Calculated properties

We ran r²SCAN on Ti₃Ge [#223] and found that its density is 5.619 g/cm3, its mean nearest-neighbour (NN) spacing is 2.593 angstrom, its cell length a is 5.037 angstrom and its average Ge-site bond length (12 nearest neighbors) is 2.816 angstrom. We ran HSE06+BSE on lanthanum vanadate [#88] (on the lattice of LaTaO4) (remark: doubtful) and found that its electron–hole binding energy of the lowest direct excitonic state is 1.238 eV, its lowest bright exciton energy is 3.824 eV and its refractive index n at 589 nm with electron-hole interaction is 2.255. When Zr₂Pt₂GaSb [#122] (+2.4% uniaxial strain along [110]) is calculated with GGA-PBEsol, the frequency of the lowest Γ-point optical mode (negative values denote imaginary frequencies) is 94.51 1/cm. When silicon carbide [#44] (at 5 GPa) is calculated with GFN1-xTB (tight binding) (remark: without LO-TO splitting), the top zone-centre optical mode is 855 1/cm. In the lab, SiC (3-layer polytype, F-43m) at ambient pressure shows a highest zone-centre phonon of 795 cm⁻¹ (Raman). We ran HSE on LaGa₂Ge₂ [#139] and found that its density of states within about 0.2 eV of the Fermi energy is 0.283 states/eV per atom. We ran r²SCAN on titanite-type CaGe₂O₅ [#15] (+1% biaxial strain in the (001) plane) and found that its strain energy E_s is 1.869 meV atom⁻¹ and its average in-plane stress (σ_xx + σ_yy)/2 (tensile > 0) is 2.586 GPa. When Ru₂Rh₄In₅Ga [#107] (+2% uniaxial strain along [110]) is calculated with r²SCAN, the average strain perpendicular to the loading direction is -0.697 %. When AlB₂N₃ [#156] (+1% uniaxial strain along [11-20]) is calculated with r²SCAN (remark: doubtful: a label or description may not fit the structure that was computed), the longest N–X distance (X = first-shell neighbor) is 1.690 angstrom. We ran r²SCAN on CsRbCd₂As₂ [#164] (remark: without LO-TO splitting) and found that its top zone-centre optical mode is 190 1/cm. We ran SOGGA on BaScSb [#129] and found that its volume per atom is 31 Å³/atom. We ran HSE on Hf₃CN [#160] and found that its density of states within about 0.2 eV of the Fermi energy is 0.410 states/eV per atom. When Mn₂NiPt₉ [#164] (+2.4% biaxial strain in the (0001) plane) is calculated with HSE, the density of states within about 0.4 eV of the Fermi energy is 0.584 states/eV per atom, the degree of spin polarisation around E_F is -8.70 % and the highest spin moment of any atom is 4.406 Bohr magnetons. We ran MACE-MPA-0 (machine-learned potential) on Cs2ScAlTe4 [C2] and found that its volume per atom is 44 Å³/atom. When Ta₂TiSi₂C₅ [#156] is calculated with GGA-PBEsol, the volume per atom is 12 Å³/atom. We ran PET-OMat-S (machine-learned potential) on YZrTi₂P₂ [#107] and found that its volume per atom is 18 Å³/atom. When Rb₂MgCl₂Br₂ [#139] is calculated with MACE-MPA-0 (machine-learned potential), the E_form is -1.9 eV per atom. We ran GGA-PBEsol on TiTa₃ [#129] and found that its density is 14.10 g/cm3, its mean nearest-neighbour (NN) spacing is 2.814 angstrom, its cell length a is 3.271 angstrom, its c is 13.00 angstrom and its average distance from the Ta site to its first coordination shell is 2.968 angstrom. We ran r²SCAN on MgHgO₂ [#166] (at 4 GPa) and found that its volume per atom is 13 Å³/atom. When Na2ZnSnTe4 [I-4] is calculated with HSE, the E_form is -0.6 eV per atom. When NaHgSbS₄ [#82] (on the lattice of NaHgPS4) is calculated with r2SCAN+SOC, the computed E_gap is 2.0 eV. When anosovite-type tantalum(V) nitride is calculated with GGA-PBEsol, the mean electronic dielectric constant ε_∞ is 10.85 and the directionally averaged long-wavelength refractive index is 3.294. When NiCo₂Si₂ [#156] is calculated with GGA-PBEsol, the E_form is -0.5 eV per atom. We ran r2SCAN+rVV10 on BaO₄Br₂ [#68] and found that its computed E_gap is 2.2 eV. When Ti₃SnO₈ [#21] is calculated with PBE0, the computed E_gap is 4.8 eV.